Simulation summary

Zn2Sc2O5 (No. 160), V_O^{0} (site 5 of 5), 36-atom supercell, elemental reference states; r²SCAN+rVV10; ΔEf: 5.63 eV
Bi2CdRa2 (No. 15), In_Cd, substitution level 1/6; HSE06; calculated largest eigenvalue gap in the neighborhood of the Fermi level: 0.416 eV; calculated occupied-unoccupied gap: 0.000 eV
ZrY2N3 (No. 139), O_i^{0}, 30-atom supercell, elemental reference states; PBEsol; ΔEf: -1.07 eV
ZnAgPdBa, thin (11-20)-oriented layer, ca. 9 Å thick, outermost silver exchanged for magnesium; HSE06; calculated bandgap energy: 0.00 eV
Al9TaTi2 (No. 12); r2SCAN; formation energy per atom: -0.42 eV atom⁻¹
NaLiS2 (I-4m2); PBEsol; V/N: 25.0 Å3/atom
ZrCoGa2 (Cmcm), (010) surface, 9.4 Å film; GAM (remark: doubtful: it includes the strain energy of another functional's geometry); surface formation energy: 1.97 J m-2
rhombohedral double perovskite TaBiBa2O6, Zr_Ba, substitution level 1/6; HSE06; calculated largest eigenvalue gap in the neighborhood of the Fermi level: 2.168 eV; calculated occupied-unoccupied gap: 1.586 eV [lab value: TaBiBa2O6 (R-3): band gap = 3.2 eV (film, 40 nm, optical absorption)]
PdCo6Fe (No. 156); EAM (force field); modulus of rigidity (Hill average): 54.72 GPa; Young's modulus (Voigt–Reuss–Hill average): 148.6 GPa; C11: 243.3 GPa; C12: 156.7 GPa; C13: 116.6 GPa; C33: 304.1 GPa
TlLi2Cl3, thin (010)-oriented layer, film thickness ~8 Å, plane indexed on the ordered lattice, Rb replacing the outermost Tl atoms; LDA; electron affinity: 2.14 eV
ordered Hg0.2Mg0.1Zn0.7Se0.2Te0.8 (No. 8); HSE06 (remark: doubtful: it includes the strain energy of another functional's geometry); ΔE_mix vs. R3m HgZn4SeTe4 and R3m HgMg4SeTe4: -12.67 meV/atom
Nb2Ta3C2N3 (No. 156), Hf_Ta (site 1 of 3), substitution level 1/12; r2SCAN (remark: doubtful); ΔE_sub: 0.27 eV
Ni2TiSi2 (No. 139); HSE06; C33: 310.5 GPa; C44: 76.40 GPa; polycrystalline Poisson's ratio ν (Hill average): 0.347
HgCd5S3Se3 (No. 8), V_Se^{0} (site 3 of 3), 36-atom supercell, elemental reference states; MACE-MPA-0+D3(BJ) (machine-learned potential); ΔEf: 2.63 eV
In4AlP3As2 (Imm2), neutral Al-on-As antisite, 30-atom cell, from the pure elements; HSE06 (remark: doubtful: it includes the strain energy of another functional's geometry); ΔEf: 3.41 eV
In9Mg2Sr3 (No. 12), V_Mg^{0}, 28-atom supercell, elemental reference states; PBEsol; ΔEf: 0.56 eV
MgSeO4 (No. 82), (100)-oriented surface, film 5.4 angstroms in thickness; PBEsol; surface formation energy: 0.37 J m-2
Ta2Ba3NaO9 (No. 164), V_Ba^{0} (site 1 of 2), 30 atoms per supercell; LDA (remark: doubtful: a reported test of magnetic order or of stability may not show what is said of it); DOS within ~0.4 eV of EF: 0.560 states/eV per atom
MgTiPt6 (P4/mmm), neutral Mg vacancy, 32-atom cell; r2SCAN; average outward relaxation of the first-neighbor shell around the defect: -0.035 angstrom; displacement d_max of the most displaced host atom: 0.036 angstrom
Co4IrTi (No. 216); PBEsol (remark: doubtful); spectral reflectance at 589 nm: 62.74 %; 589 nm refractive index: 3.946; k at 589 nm: 4.231; 193 nm refractive index: 0.896; k at 193 nm: 2.168
zircon VGdO4, Ir_V, substitution level 1/6; HSE06 (remark: doubtful); calculated largest eigenvalue gap in the neighborhood of the Fermi level: 2.026 eV
ordered TaW1.5Mo0.5N3 (No. 8), Ta_W^{0} (site 3 of 3), 36 atoms per supercell; r²SCAN+D3(BJ); DOS within ~0.4 eV of EF: 0.434 states/eV per atom
Ti3Sr2BaO9 (No. 164), V_Ti^{0} (site 1 of 2), 30 atoms per supercell; PBEsol; total spin magnetic moment of the cell: 3.999 Bohr magnetons; largest atomic spin magnetic moment: 0.476 Bohr magnetons
YPdBi2 (P4/nmm), (100) surface, 6.9 Å film; r2SCAN; E_vac − EF: 4.18 eV